First-principles data

[HSE06] Ga1 Mg1 N3 Si1 (Cc, #9): calculated band gap = 4.96 eV
[r2SCAN] Co2 Sn3 Zr3 (P-62m, #189): density of states within about 0.2 eV of the Fermi level = 0.672 states/eV per atom
[HSE06] Al1 Co2 Si1 (Fm-3m, #225), spins alternating (001) planes: calculated band gap = 0.00 eV
[PBEsol+SOC] Li1 Pt1 (Pmmn, #59), on the lattice of PtPd: density of states within about 0.2 eV of the Fermi level = 0.615 states/eV per atom
[r2SCAN] C40 CrSi2 (P6222), +0.5% uniaxial strain along [0001] (remark: without LO-TO splitting): top optical phonon = 488 cm-1; vs experiment: CrSi2 (P6222): highest zone-centre phonon 456 cm⁻¹ (the highest Raman-active mode, at 295 K, by Raman spectroscopy, on a single crystal)
[r2SCAN+D3(BJ)] S2 Se4 Ti1 Zr2 (P3m1, #156), -1% biaxial strain in the (0001) plane: volume = 23.0 Å³/atom
[rev-vdW-DF2] GeSn4S7Se3 (P3m1): volume = 23.3 Å³/atom
[LDA] Cr1 Ir6 Ti1 (P-6m2, #187): calculated band gap = 0.00 eV
[PET-OMat-S (machine-learned potential)] LaGdNi4Ga2 (P-6m2): volume = 17.6 Å³/atom
[PET-OMat-S (machine-learned potential)] Cs1 H3 Sr1 (Pm-3m, #221), +1% uniaxial strain along [001]: energy relative to the unstrained cell = 0.305 meV/atom, uniaxial stress, positive in tension = 0.407 GPa
[MACE-MPA-0 (machine-learned potential)] CsLiHg4Bi2 (P3m1): lowest optical phonon at the zone centre (negative if imaginary) = 13.69 cm⁻¹
[HSE06] Lu3 O6 Y1 (R-3, #148), on the lattice of Lu3ScO6: calculated band gap = 5.74 eV
[PET-OMat-S (machine-learned potential)] Fe4 Ni3 Pt2 (Imm2, #44): volume = 12.5 Å³/atom
[rVV10] C24H10F24N10Co2 (P-1, #2): density = 2.063 g/cm³, mean distance to the nearest neighbour = 1.305 Å, lattice constant a = 9.172 Å, lattice constant b = 9.233 Å, lattice constant c = 10.57 Å, mean distance from the Co site to its 6 nearest neighbours = 2.002 Å
[r2SCAN] Hf1 Mg3 Zr2 (I4/mmm, #139), -3% biaxial strain in the (110) plane: density of states within about 0.4 eV of the Fermi level = 0.670 states/eV per atom, energy relative to the unstrained cell = 6.717 meV/atom, mean in-plane stress, positive in tension = -1.568 GPa
[PBEsol] N2 Nb1 Ti1 (P4/mmm, #123), +0.8% biaxial strain in the (001) plane: volume = 10.1 Å³/atom